formula & symmetry & system & method & volume [Å³/atom] & expt. \\
\hline
shandite-type Ni3Pb2Se2 & - & - & DFT (r2SCAN) & 18.9 & volume 18.59 Å³/atom (diffraction) \\
Ag2SnBr6 (silver tin bromide) & #162 & - & r²SCAN+rVV10 & 27.6 & - \\
Ga3SbO7 & #161 & - & DFT (r2SCAN) & 11.5 & - \\
RbGaO2 (rubidium gallium oxide) & #64 & nonmagnetic calculation & DFT (r2SCAN) & 17.5 & - \\
Sr2PbO3 (strontium lead oxide) & #5 & - & DFT (r2SCAN) & 17.5 & - \\
BaGe5 (barium germanide) & #191 & - & DFT (r2SCAN) & 22.9 & BaGe5 (Imma): volume 23.24 Å³/atom (293 K, diffraction) \\
HfOs2P2 (hafnium osmium phosphide) & #164 & - & DFT (r2SCAN) & 15.8 & - \\
Mg3Br5F & P31m & - & DFT (r2SCAN) & 26.5 & - \\
ZrVP & I4/mmm & - & DFT (r2SCAN) & 15.5 & ZrVP (Pnma): volume 15.39 Å³/atom (diffraction) \\
Ti2BeSi (titanium beryllium silicide) & #38 & - & DFT (r2SCAN) & 13.9 & - \\
Si2O3 & R-3c & - & hybrid DFT (HSE06) & 15.6 & - \\
LiBeGe & P4/nmm & - & r²SCAN+rVV10 & 14.0 & - \\
Na6SrSb2S9 & #148 & - & DFT (r2SCAN) & 24.9 & - \\
CaMgMo3O8 (calcium magnesium molybdenum oxide) & #186 & - & DFT (r2SCAN) & 11.9 & - \\
intermetallic Lu2RuZn & #225 & - & DFT (r2SCAN) & 19.2 & - \\
bismuth zinc titanate (Bi2ZnTiO6) & #146 & - & DFT (r2SCAN) & 12.8 & - \\